First-principles data

Crystal	Space group	System	Functional	Result	observed
HgSn2Se3	I4/mmm	-	DFT-PBEsol	volume 25.1 Å^3/atom	-
Co1 Ni1 Sb4 V2	#164	+1.5% (0001) biaxial strain	MVS	calculated energy band gap 0.00 eV	-
Ga2AlN3	P3m1	+1% biaxial strain in the (0001) plane	evGW0@r²SCAN	calculated energy band gap 4.13 eV	Ga2AlN3 (alloy, P63mc): band gap 4.09 eV (film, photoluminescence peak)
As1 C2 Se1 V4	#187	-	MACE-MPA-0 (machine-learned potential)	c44 108.8 GPa; Poisson's ratio from the Hill-averaged bulk and shear moduli 0.247; longitudinal wave speed cL in a polycrystal 6.529 km s⁻¹; shear sound speed (polycrystalline) 3.785 km s⁻¹; θD from elastic constants 548.8 K	-
Mo1 Se1 Te1	#156	-	rVV10	bulk modulus B0 44 GPa	-
C5 N4	#161	under 1 GPa	HSE06+D3	me* 2.06 m_e	-
tetragonal β-bismuth oxide	-	-0.5% axial strain in the [110] direction	DFT-r2SCAN	volume 17.3 Å^3/atom	unstrained Bi2O3 (P-421c): volume 16.88 Å³/atom (diffraction)
O6 Pb1 Sn1 Ti2	#38	-	DFT-PBEsol	harmonic average of the effective mass of holes over crystal directions 0.453 m_e	-